Computed values

PBE run on trigonal NbSiC2 in P3m1 finished: volume = 12.3 Å³ per atom
PBEsol run on rhombohedral Ga3AlO6 in R3, +3.6% uniaxial strain along [11-20] finished: lattice constant a = 4.949 Å, lattice constant c = 13.24 Å, density = 5.756 g/cm³, mean distance to the nearest neighbour = 1.909 Å, shortest distance from O to its first shell of neighbours = 1.876 Å, longest distance from O to its first shell of neighbours = 2.152 Å
PET-OMat-S (machine-learned potential) run on trigonal In3P2Sb in P3m1 (remark: without LO-TO splitting) finished: highest zone-center phonon frequency = 299 cm⁻¹ [observed: In3P2Sb (alloy, F-43m): highest zone-centre phonon = 295 cm⁻¹ (film, room-temperature Raman scattering)]
PBE run on cubic perovskite PbZrO3 finished: bulk modulus = 157 GPa [observed: PbZrO3 (Pbam): bulk modulus = 102 GPa]
PBE run on rhombohedral InAlNSb in R3m, -2.25% uniaxial strain along [1-100] finished: mean transverse strain = 0.834 %
PET-OMat-S (machine-learned potential) run on trigonal InBSbAs in P3m1 finished: volume = 23.7 Å³ per atom
PBE run on rhombohedral GeSi2N4 in R3m, +3% uniaxial strain along [0001], other dimensions held finished: static dielectric constant = 14.7
optB88-vdW run on monoclinic HfZrSi3Ge in Cm (remark: doubtful: it includes the strain energy of another functional's geometry) finished: formation energy = -0.49 eV per atom